crystal & symmetry & system & expt. & theory & remark & result \\
\hline
rhombohedral Mg2Pb2SnS5 & R3m, no. 160 & - & - & PBEsol & - & lowest optical-branch frequency at the BZ center (negative for an imaginary mode) 37.85 1/cm \\
rhombohedral CdCN2 & R-3m, no. 166 & +4.5% shear strain between [0001] and [11-20] & - & r2SCAN & - & lowest optical-branch frequency at the BZ center (negative for an imaginary mode) 190.8 1/cm \\
K2CdSnS4 & I-42m & at 3 GPa & - & HSE06 & - & calculated smallest direct gap 3.367 eV \\
monoclinic ZnWO4 & - & -2% uniaxial strain along [010] & unstrained ZnWO4 (P2/c): volume 11.07 Å³/atom (293 K, diffraction) & AM05 & - & cell volume per atom 11 Å3/atom \\
trigonal CsK2F3 & P-3m1, no. 164 & - & - & LDA & - & effective mass of electrons 0.46 m_0 \\
cubic Li6PO5I & F-43m, no. 216 & - & - & r2SCAN+D3(BJ)-ATM & without LO-TO splitting & ω_max(Γ) 1026 1/cm \\
tetragonal BaScSiF & P4/nmm, no. 129 & -0.75% biaxial strain in the (100) plane & - & MACE-MPA-0 (machine-learned potential) & without LO-TO splitting & ω_max(Γ) 295 1/cm \\
orthorhombic Ta5Ru & Cmmm, no. 65 & - & - & HSE06 & - & formation energy -0.2 eV/atom \\
tetragonal HfCu2 & I4/mmm, no. 139 & - & - & r2SCAN & - & density 11.40 g/cm³; avg. NN distance r_NN 2.629 Å; unit cell dimension a 3.260 Å; cell length c 8.374 Å; mean distance d_avg of the 12 nearest atoms from the Hf site 2.824 Å \\
tetragonal LuScCu4O8 & I-4, no. 82 & - & - & HSE06 & - & calculated VBM–CBM gap 0.0 eV \\
hexagonal CsNdS2 & P63/mmc, no. 194 & +3% biaxial strain in the (0001) plane & - & WC & - & net magnetic moment μ 0.8 μB/atom \\
monoclinic Au2SiBi2 & P21/m, no. 11 & - & - & r2SCAN & - & bulk modulus K 55 GPa \\
YBi3O4Se2 & Amm2 & +1% biaxial strain in the (001) plane & - & r2SCAN & - & cell volume per atom 19 Å3/atom \\
NiAsTe & P3m1 & - & - & r2SCAN+rVV10 & - & bulk modulus K 57 GPa \\
tetragonal Hf2Ti2GeSi & P4mm, no. 99 & - & - & PBEsol & - & bulk modulus K 146 GPa \\
monoclinic PbSn4Se5 & C2/m, no. 12 & - & - & PBEsol & - & cell volume per atom 27 Å3/atom \\
YNbP2 & R-3m & - & - & HSE06 & - & lowest optical-branch frequency at the BZ center (negative for an imaginary mode) 134.9 1/cm \\
wurtzite AlN & P63mc, no. 186 & - & volume 10.43 Å³/atom (diffraction) & r2SCAN & - & cell volume per atom 10 Å3/atom \\
trigonal LiInRuH6 & P312, no. 149 & - & - & r2SCAN & - & static k value 20 \\
triclinic Ag2AlAsS4 & P1, no. 1 & - & - & r2SCAN & - & effective mass of electrons 0.53 m_0 \\
trigonal GeSi2 & P3m1, no. 156 & +2.4% uniaxial strain along [0001], other dimensions held & - & HSE06 & - & calculated smallest direct gap 2.021 eV \\
rhombohedral Pt3Pd5 & R-3m, no. 166 & - & - & HISS & - & electronic DOS in a window of about ±0.2 eV centered on the Fermi energy 1.246 states/eV per atom \\
cubic YHfInGa & F-43m, no. 216 & - & - & r2SCAN & - & density 8.451 g/cm³; avg. NN distance r_NN 3.067 Å; unit cell dimension a 7.082 Å; mean distance d_avg of the 8 nearest atoms from the Hf site 3.067 Å \\
tetragonal Cr2Mn3Al & P4/mmm, no. 123 & - & - & HSE06 & - & cell volume per atom 11 Å3/atom \\
trigonal SiGe4C & P3m1, no. 156 & +0.75% uniaxial strain along [1-100] & - & r2SCAN & - & lowest optical-branch frequency at the BZ center (negative for an imaginary mode) 69.81 1/cm \\
rhombohedral RbTlO2 & R-3m, no. 166 & - & - & LDA & - & calculated VBM–CBM gap 1.0 eV \\
orthorhombic Nb3WSn2 & Amm2, no. 38 & - & - & PET-OMat-S (machine-learned potential) & - & Voigt–Reuss–Hill shear modulus 74.50 GPa; aggregate Young's modulus Y (VRH) 192.7 GPa; Poisson's ratio (Hill) 0.293; longitudinal wave velocity of the polycrystalline aggregate 4.992 km/s; speed of sound (shear waves, polycrystal) 2.699 km/s; θ_D from elastic constants 336.4 K \\
rhombohedral LaNiCuGa & R3m, no. 160 & +1.5% uniaxial strain along [1-100] & - & MACE-MPA-0 (machine-learned potential) & - & total energy per atom referenced to zero strain 1.184 meV per atom; uniaxial stress σ (positive in tension) 1.307 GPa \\
hexagonal TaRh5 & P-62m, no. 189 & - & - & PBEsol & - & formation energy -0.4 eV/atom \\
monoclinic RbK2NaCl4 & P2/m, no. 10 & - & - & rev-vdW-DF2 & - & effective mass of electrons 0.43 m_0 \\
orthorhombic Ti3NiN & Cmcm, no. 63 & on the lattice of Zr3NiN & - & PBEsol & - & electronic DOS in a window of about ±0.2 eV centered on the Fermi energy 0.864 states/eV per atom \\
C11b Ti2Pd & - & - & - & PBEsol+DMFT & - & max. long-lived d moment (PM state) 0.103 μ_B; instantaneous d-shell moment (maximum over sites) 1.664 μ_B; m*/m_band 1.174 \\